Calculated properties

crystal & space group & system & experiment & method & remark & result \\
\hline
Cu2AgAl2 & R-3m & - & - & DFT-PBEsol & - & density 6.816 g/cm³; mean distance to the nearest neighbour 2.587 Å; lattice constant a 2.782 Å; mean distance from the Cu site to its 12 nearest neighbours 2.660 Å \\
zirconium molybdenum nitride (ZrMo₅N₆) & No. 12 & +1% biaxial strain parallel to (010) & - & DFT-PBEsol & - & longest distance from Zr to its first shell of neighbours 2.248 Å; strain normal to the (010) plane -0.705 % \\
nickel indium tin oxide (NiIn₂SnO₆) & No. 187 & +1.2% biaxial strain parallel to (0001) & - & PET-OMat-S (machine-learned potential) & - & volume 13.2 Å³ per atom \\
magnesium zinc oxide (MgZnO₂) & No. 8 & Cm configuration, 56% heteroatomic pairs & - & MACE-MPA-0 (machine-learned potential) & - & formation energy -2.17 eV per atom \\
Sc2InGaN4 & P3m1 & - & - & B3LYP & - & calculated band gap 2.75 eV \\
lanthanum zinc silicide (LaZn₃Si₂) & No. 191 & starting from the P6/mmm structure & - & rev-vdW-DF2 & doubtful: it includes the strain energy of another functional's geometry & formation energy -0.18 eV per atom \\
Sb4SeTe5 & C2/m & -1.5% uniaxial strain along [100], other dimensions held & - & DFT (LDA) & - & energy relative to the unstrained cell 1.394 meV/atom; uniaxial stress, positive in tension -0.982 GPa \\
CSi₇ & No. 146 & +1.6% biaxial strain parallel to (0001) & - & PET-MAD-S 1.6 (machine-learned potential) & - & volume 16.2 Å³ per atom \\
HfTiO4 & Cmmm & - & HfTiO4 (orthorhombic alpha-PbO2 type, disordered, Pbcn): formation enthalpy -2034 kJ/mol (powder, 298 K, oxide-melt solution calorimetry with tabulated oxide enthalpies) & RPBE & doubtful: it includes the strain energy of another functional's geometry & formation energy -3.10 eV per atom \\
Ge₅Si₃ & No. 25 & -0.75% uniaxial deformation along [100] & - & DFT-PBEsol & - & volume 21.7 Å³ per atom \\
L10 FeNi & No. 123 & -1% uniaxial deformation along [110] & - & EAM (force field) & without LO-TO splitting & highest zone-center phonon 507 cm⁻¹ \\
ZrNb5N6 & Cmmm & at 3 GPa & - & DFT-r2SCAN & - & density of states within about 0.4 eV of the Fermi level 0.426 states/eV per atom \\